When Al2BiAs (space group P-4m2) is calculated with DFT (LDA), the elastic stiffness constant C44 is 39.24 GPa, the ν_H is 0.274, the polycrystalline longitudinal sound velocity is 4.335 km/s, the transverse sound velocity v_t of the polycrystalline aggregate is 2.420 km/s and the Debye temperature (elastic) is 268.0 K.
When tetragonal ordered Na₀.₅Rb₀.₅SnI₃ (space group P4/mmm) is calculated with PBE+D3(BJ) (remark: doubtful), the frequency of the lowest Γ-point optical mode (negative values denote imaginary frequencies) is -37.80 cm^-1.
We ran GFN1-xTB (tight binding) on orthorhombic BN (space group Fmm2) (+2.4% biaxial strain in the (010) plane, other dimensions held) and found that its frequency of the lowest Γ-point optical mode (negative values denote imaginary frequencies) is 655.3 cm^-1.
When SiPN3 (space group Amm2) is calculated with DFT-PBE, the direction-averaged hole mass m_h (harmonic mean) is 0.757 m_0.
When tetragonal ordered NaCl₀.₈I₀.₂ (space group P4/mmm) is calculated with DFT-PBE, the frequency of the lowest Γ-point optical mode (negative values denote imaginary frequencies) is -43.88 cm^-1.
When NaTaSO2 (space group P4/mmm) (+2% biaxial strain in the (110) plane) is calculated with MACE-MPA-0+D3(BJ) (machine-learned potential), the strain energy E_s is 9.080 meV atom⁻¹ and the mean biaxial stress (tension positive) is 4.534 GPa.
When monoclinic TiMo₇ (space group C2/m) (-3% uniaxial strain along [001]) is calculated with rev-vdW-DF2, the calculated VBM–CBM gap is 0.00 eV.
When rhombohedral Mn₂Co₄SnSb (space group R3̄m) is calculated with DFT (LDA), the magnetic moment per atom is 1.35 μ_B/atom. In experiments on Co2MnSn0.5Sb0.5 (alloy, Fm-3m), the saturation moment per atom is 1.315 μB (5 K, SQUID).
When InNbS4 (space group R-3m) is calculated with PET-OMat-S (machine-learned potential) (remark: without LO-TO splitting), the maximum zone-center phonon frequency (no LO-TO splitting) is 353 cm^-1.
When pre-perovskite PbTiO₃ (space group I4/m) (-3% biaxial strain in the (001) plane) is calculated with DFT-PBE, the lattice constant a is 12.30 angstrom, the lattice constant c is 3.860 angstrom, the crystallographic density D_x is 6.894 g/cm3, the mean NN distance is 1.929 angstrom, the distance from oxygen to the closest atom in its first coordination shell is 1.777 angstrom and the distance from O to its farthest first-shell neighbor is 1.985 angstrom. As measured, unstrained PbTiO3 (I4/m) has a = 12.385, c = 3.82 Å (293 K, synchrotron powder diffraction). As measured, unstrained PbTiO3 (macedonite, tetragonal perovskite, P4mm) has a density of 7.82 g/cm³.
When rhombohedral ZnSiN₂ (space group R3m) (+2.4% biaxial strain in the (0001) plane) is calculated with DFT (LDA), the frequency of the lowest Γ-point optical mode (negative values denote imaginary frequencies) is 168.1 cm^-1.
When wurtzite CdTe is calculated with PBE+D3, the compression modulus is 38 GPa. Measurements on CdTe (zincblende, F-43m) find a bulk modulus of 42 GPa (powder, high-pressure XRD).
When orthorhombic SnBi₂Te₄ (space group Cmme) is calculated with DFT-PBE, the ΔE relative to the I4̄m2 configuration is 0.294 meV atom⁻¹.
We ran PET-MAD-S 1.6 (machine-learned potential) on monoclinic ordered PtGe₀.₅Si₀.₅ (space group Pm) (at 2 GPa) and found that its volume is 15.6 A^3/atom.
We ran DFT (LDA) on hexagonal ZnGeN₂ (space group P6̄m2) (at 12 GPa) and found that its volume is 11.2 A^3/atom. Measurements on ZnGeN2 (Pna21) at ambient pressure find a volume of 11.40 Å³/atom (diffraction).
We ran DFT-PBEsol on trigonal CdS (space group P3m1) (-3% biaxial strain in the (0001) plane) and found that its average electron effective mass is 0.11 m_0. When unstrained CdS (P63mc) is measured, the electron mass is 0.2 m_e (0 K).